First-principles data

* Sr2OBr2 (space group Ibam): DD-r2SCANH with spin-orbit coupling excess of the smallest direct bandgap over the fundamental bandgap at the DD-r2SCANH level 0.00 eV
* LiAs3O4Cl2 (space group P1): r2SCAN r2SCAN-calculated ε_inf 4.15
* InZnLi (space group Pnma): r2SCAN photon-energy span of the hyperbolic band 0.00 eV, chroma 6, CIELAB lightness 85, a* value 0.00, b* value -6, smallest eigenvalue of the plasma frequency tensor 4.58 eV
* titanium diboride (space group I4_1/amd): r2SCAN volume per atom 8.4 Å³/atom; vs experiment: TiB2 (P6/mmm): volume 8.59 Å³/atom (diffraction)
* CsAs4O6Cl (space group P6/mmm): r2SCAN+rVV10 net spin moment 0.00 μB per atom
* Sb2O2ICl (space group Cm): r2SCAN+rVV10 formation enthalpy -1.13 eV per atom
* cesium azide (space group R-3m): r2SCAN volume per atom 21.2 Å³/atom
* CuLuTe2 (space group P3m1): HSE06 computed minimum direct band gap 2.15 eV
* Zr2MoC2P (space group R3m): r2SCAN ρ_calc 6.80 g/cm³, cohesive energy 6.79 eV per atom, DOS at the Fermi level 0.544 per eV per atom
* LiNbO3-type FeInO3 (space group R3c): r2SCAN+U computed minimum direct band gap 2.76 eV
* Ni2YSiP (space group I4mm): r2SCAN lowest formation energy of an AB + BA antisite defect pair 2.38 eV
* CdPdSb (space group F-43m): r2SCAN formation enthalpy -0.37 eV per atom